First-principles data

According to revPBE+D3, a two-dimensional crystal of alpha-SnO (P4/nmm, No. 129) (1-layer-thick film) has a theoretical band gap E_g of 3.10 eV. As measured, SnO (P4/nmm) has an optical gap of 4.2 eV (nanostructure, 1 layer, electron energy-loss onset).